DFT results

Al$_6$PAs$_5$ in Cm
functional: r²SCAN
remark: doubtful
electron effective mass m*: 0.32 m0

Sn2Ge3Se5 in C2/m, -1% biaxial strain in the (001) plane
functional: rev-vdW-DF2
ΔE vs. the undeformed cell: 1.736 meV atom⁻¹
average in-plane stress (tensile positive): -1.109 GPa

β-mercuric sulfide in F$\bar{4}$3m
functional: SCAN
mean atomic volume: 25.8 Å3/atom
experiment: volume = 25.05 Å³/atom (diffraction)

CaMgAsCl in Pmm2
functional: GGA-PBE
remark: without LO-TO splitting
highest phonon wavenumber at q = 0 (without LO–TO splitting): 321 cm-1

La$_2$Ti$_3$AuSi$_4$ in P$\bar{4}$m2
functional: LDA
ΔH$_f$: -0.73 eV per atom

Na$_2$AgNbO$_4$ in P$\bar{6}$m2
functional: MACE-MPA-0 (machine-learned potential)
ΔH$_f$: -1.63 eV per atom

gallium(III) phosphide
functional: r²SCAN
energy difference ΔE with respect to the wurtzite phase: -9.78 meV atom⁻¹

ordered ZnS$_{0.5}$Se$_{0.5}$ in P$\bar{4}$m2
functional: PET-OMAD-S (machine-learned potential)
relative energy vs. the P3m1 polymorph: -4.08 meV atom⁻¹

GeSi$_2$O$_6$ in C2, -1.5% uniaxial strain along [001]
functional: GGA-PBEsol
electron effective mass m*: 0.53 m0

Pt2S3Se in P3m1
functional: HSE06@PBE
computed E$_g$^dir: 1.372 eV

GaAl$_4$BN$_6$ in Cm
functional: HSE06@PBE
computed energy band gap: 4.76 eV

Nb2CS MAX phase in P63/mmc
functional: GGA-PBEsol
ρ$_{calc}$: 7.155 g/cc
average nearest-neighbor distance: 2.289 angstrom
lattice parameter a: 3.264 angstrom
c-axis length: 11.57 angstrom
average distance from the Nb site to its 3 nearest neighbors: 2.188 angstrom
experiment: a = 3.279, c = 11.49 Å (293 K, powder XRD)

Mg2Zn2S3Se in P3m1
functional: GGA-PBE
computed energy band gap: 1.88 eV

ordered Cs$_{0.5}$Rb$_{0.5}$F in P4/mmm
functional: mBJ
remark: doubtful
m$_h$* (harmonic average over directions): 2.086 m0

face-centered cubic ruthenium metal
functional: GGA-PBEsol
elastic modulus C$_{44}$: 266.2 GPa
Poisson's ratio (Voigt–Reuss–Hill average): 0.255
polycrystalline longitudinal sound velocity: 6.962 km/s
speed of sound (shear waves, polycrystal): 3.990 km/s
θ$_D$ from the mean sound velocity: 556.1 K
experiment: Ru (P63/mmc): longitudinal speed of sound = 6.78 km/s (single crystal, 295 K); Ru (hcp, P63/mmc): Poisson's ratio = 0.25, transverse speed of sound = 3740 m/s; Ru (hexagonal, P63/mmc): Debye temperature = 600 K (approximate)

TiVC$_2$ in Pmmm
functional: PET-MAD-S 1.6 (machine-learned potential)
mean atomic volume: 10.2 Å3/atom